| formula | symmetry | system | theory | remark | result | measured |
|---|---|---|---|---|---|---|
| CuAlSTe | Cc | - | PBEsol | - | volume 22.0 Å³ per atom | - |
| Ru$_2$PtNiAl$_4$ | P4/mmm | - | PET-OMat-S (machine-learned potential) | - | volume 13.5 Å³ per atom | - |
| YVO3 | Pnma | Br substituting for O (4-fold site), 1 in 24 | r2SCAN | - | net spin moment of the cell 17 μB; largest spin moment on one atom 1.762 μB | - |
| Sn$_3$S$_4$Se$_2$ | P3m1 | - | HSE06+D3(BJ) | - | calculated widest gap near the Fermi level 1.649 eV; calculated gap between filled and empty levels 1.649 eV | - |
| Li$_2$TiF$_6$ | P$\bar{3}$1m | O-on-F substitution (OF), 5.56% O doping | HSE06 | doubtful | calculated widest gap near the Fermi level 3.569 eV | - |
| Na$_2$CrF$_4$ | P2$_1$/c | (010) surface plane, 4.7 Å slab | r²SCAN+rVV10 | - | surface energy 0.42 J/m² | - |
| ZnAl$_2$SnN$_4$ | Pm | neutral Sn vacancy defect (VSn), periodic cell with 32 atoms | DD-RSH-CAM | doubtful: the run may have ended in a false, metastable or unconverged electronic or spin state | calculated widest gap near the Fermi level 0.593 eV; calculated gap between filled and empty levels 0.000 eV | - |
| CaNi$_2$P$_2$O$_8$ | R$\bar{3}$ | Na-on-Ca substitution (NaCa), substituted fraction x = 1/4 | r2SCAN | - | substitution energy 4.74 eV | - |
| Ni6SbTe2 | I4mm | (100) surface, 7.5 Å film | r2SCAN | - | work function 4.59 eV | - |
| SrMg6Zn4 | P-6m2 | neutral Zn vacancy (9-fold site), 33-atom cell, from the pure elements | r2SCAN | - | formation energy 0.84 eV | - |
| SrBi$_2$O$_4$ | R$\bar{3}$m | Pb-on-Bi substitution (PbBi), substituted fraction x = 1/8 | vdW-DF | doubtful: it includes the strain energy of another functional's geometry | substitution energy 0.91 eV | - |
| Mo$_2$Rh$_2$Pt$_5$ | C2/m | - | r2SCAN | - | lattice constant a 8.738 Å; lattice constant b 3.910 Å; lattice constant c 8.246 Å; density 17.06 g/cm³; mean distance to the nearest neighbour 2.713 Å; β of the conventional cell 108.4 ° | - |
| V$_3$Pd$_6$CuAg$_2$ | Cmmm | - | PBEsol | - | calculated band gap 0.00 eV | - |
| SiP | Pnnm | - | PET-MAD-S 1.6 (machine-learned potential) | - | volume 20.7 Å³ per atom | SiP (Cmc21): volume 20.64 Å³/atom (293 K, diffraction) |
| MgNi$_4$O$_8$ | R$\bar{3}$m | Ag-on-Ni substitution (AgNi) (site 2 of 2), substituted fraction x = 1/8 | PBEsol | doubtful: the moment doesn't fit the electron count, so bands are partly filled on this k-mesh | net spin moment of the cell 1.939 μB; largest spin moment on one atom 1.522 μB | - |
| Nb5Mo4 | I4/mmm | (110) surface, 13.6 Å film | HSE03 | - | density of states within about 0.2 eV of the Fermi level 0.741 states/eV per atom | - |